Calculated properties

Ni4Sn5Ge3 (P-43m)
functional: optB86b-vdW
remark: doubtful
density of states within about 0.4 eV of the Fermi energy: 0.404 states/eV per atom

Sr2SI2 (P-3m1)
functional: r²SCAN+D3(BJ)
atomic volume: 37 Å³ per atom

ZrSnCl6 (R-3)
functional: PET-MAD-S 1.6 (machine-learned potential)
B_0: 18 GPa

BeHg2ZnTe4 (Pmm2)
functional: DFT (PBEsol)
ΔE_f: -0.2 eV atom⁻¹

TiMnF6 (P-1)
functional: PBEsol+DMFT
calculated bandgap: 4.4 eV

Fr2YInI6 (Fm-3m)
functional: SOGGA11
m_e*: 0.91 m₀

rock-salt MgSe (Fm-3m), biaxially strained by +1.5% in the (110) plane
functional: PBEsol on HSE06 bands + SOC
μ_n (directional avg., T = 300 K): 129.6 cm²/Vs
directionally averaged electron mobility in the plane of the applied strain at T = 300 K: 132.0 cm²/Vs
electron mobility perpendicular to the strained plane at 300 K: 124.7 cm²/Vs
Tr(μ_h)/3 at T = 300 K: 30.23 cm²/Vs
300 K average hole mobility in the plane of the applied strain: 19.01 cm²/Vs
μ_h (300 K, perpendicular to the strained plane): 52.66 cm²/Vs

AlHf2TaB8 (P6/mmm)
functional: MS-PBEl
density of states within about 0.4 eV of the Fermi energy: 0.175 states/eV per atom

MgCdSTe (P3m1), +1% uniaxial strain along [0001]
functional: DFT (PBEsol)
minimum optical phonon frequency ω_min at the Γ point (imaginary modes negative): 38.40 1/cm

Hg3CdSe2STe (Cm)
functional: DFT (PBEsol)
calculated bandgap: 0.0 eV

Al4PAs2Sb (I-42m)
functional: DFT (PBEsol)
elastic stiffness constant C13: 53.22 GPa
elastic stiffness constant C33: 103.4 GPa
elastic stiffness constant C44: 49.11 GPa
VRH Poisson's ratio: 0.272
empirically estimated Vickers hardness: 5.697 GPa
isotropic aggregate V_P: 5.776 km/s

rock-salt TiN (Fm-3m), +2% (111) biaxial strain, out-of-plane dimension fixed
functional: DFT-LDA
remark: without LO-TO splitting
highest phonon wavenumber at q = 0 (without LO–TO splitting): 513 1/cm

KAs4O6Br (P6/mmm)
functional: HSE06 hybrid DFT
mass per unit volume: 3.853 g/cm³
mean NN distance: 2.065 Å
lattice constant a: 5.270 Å
c-axis lattice parameter: 9.222 Å
mean bond length between the Br site and its 24 nearest neighbours: 3.738 Å
expt.: a = 5.257, c = 8.955 Å (X-ray diffraction)

LaCsTe2 (R3m)
functional: MACE-MPA-0+D3(BJ) (machine-learned potential)
elastic stiffness constant C44: 14.47 GPa
VRH Poisson's ratio: 0.270
isotropic aggregate V_P: 2.988 km/s
transverse elastic wave velocity in the polycrystal: 1.678 km/s
elastic Debye temperature θ_D: 159.1 K

Sn2Sc6N (Fm-3m)
functional: DFT (PBEsol)
B_0: 87 GPa

AlGa3P4 (P3m1)
functional: r2SCAN meta-GGA
minimum optical phonon frequency ω_min at the Γ point (imaginary modes negative): 67.93 1/cm

SnPtScLi (F-43m), biaxially strained by +1% in the (001) plane
functional: r2SCAN meta-GGA
mass per unit volume: 8.818 g/cm³
mean NN distance: 2.818 Å
minimum distance from Sc to its nearest neighbors: 2.818 Å
maximum first-shell Sc–neighbour separation r_max: 2.818 Å
(001) out-of-plane strain: -1.054 %

GeSn4C (Cm), under 3 GPa pressure
functional: HSE06 hybrid DFT
minimum optical phonon frequency ω_min at the Γ point (imaginary modes negative): 29.76 1/cm

Ag4Rh (I4/m), +2.4% [001] uniaxial strain, lateral dimensions fixed
functional: r²SCAN+rVV10
density of states within about 0.2 eV of the Fermi energy: 0.438 states/eV per atom

La2Ge2Se (R-3m)
functional: PET-OMAD-S (machine-learned potential)
atomic volume: 25 Å³ per atom

Li3N (Pm-3m)
functional: PET-MAD-S 1.6+D3(BJ) (machine-learned potential)
lattice thermal conductivity at 300 K, averaged over x, y and z: 23.65 W/m·K
mean phonon thermal conductivity κ_ph at 300 K, excluding phonon-isotope scattering: 25.00 W/m·K

Cu2GaAlTe2Se2 (C2)
functional: DFT (PBEsol)
directionally averaged hole effective mass (harmonic mean): 0.169 m₀
Hill shear modulus: 27.53 GPa
Young's modulus (Voigt–Reuss–Hill average): 72.10 GPa
VRH Poisson's ratio: 0.309
isotropic aggregate V_P: 4.259 km/s

Cd4Li5 (P-3m1), at the lattice parameters of Li5In4
functional: DFT (PBEsol)
ρ(300 K): 14 micro-ohm cm

HfSiGe2O8 (C2/m)
functional: r2SCAN meta-GGA
mass per unit volume: 6.880 g/cm³
mean NN distance: 1.843 Å
lattice constant a: 8.776 Å
lattice constant b: 5.899 Å
c-axis lattice parameter: 4.476 Å
conventional unit cell angle β: 91.74 deg

AlPSSe3 (P1)
functional: HSE06 hybrid DFT
remark: doubtful
directionally averaged hole effective mass (harmonic mean): 0.848 m₀

layered antiperovskite Li7O2Br3 (I4/mmm)
functional: vdW-DF3-opt1
atomic volume: 14 Å³ per atom
expt.: volume = 14.66 Å³/atom (diffraction)

Ta2SrBa3O9 (P-3m1), biaxially strained by +1% in the (0001) plane
functional: DFT (PBEsol)
atomic volume: 15 Å³ per atom
expt.: unstrained Ta2SrBa3O9 (P63/mmc): volume = 16.34 Å³/atom (diffraction)

epsilon-TaN (P-62m), under 2 GPa pressure
functional: PET-MAD-S 1.6 (machine-learned potential)
atomic volume: 11 Å³ per atom
expt.: TaN (P-62m) at ambient pressure: volume = 11.34 Å³/atom (diffraction)

CuLuS2 (P3m1)
functional: DFT (PBEsol)
calculated minimum direct band gap: 1.798 eV

MgBeSi2As4 (I-4)
functional: r2SCAN meta-GGA
atomic volume: 21 Å³ per atom

ordered Sn0.5Ge0.5Se2 (Cmmm)
functional: r2SCAN meta-GGA
minimum optical phonon frequency ω_min at the Γ point (imaginary modes negative): -88.09 1/cm

Mn2MgO3 (Immm)
functional: DFT (PBEsol)
remark: not the ground state
total magnetic moment per atom: 1.6 μB/atom